How well do first-principles methods describe SrIrO3 (Pnma)?

Bulk modulus: calculated: r²SCAN 81 GPa | experiment: 187.1 GPa
Band gap: calculated: HSE 0.00 eV | experiment: 0 eV (a metal, no gap)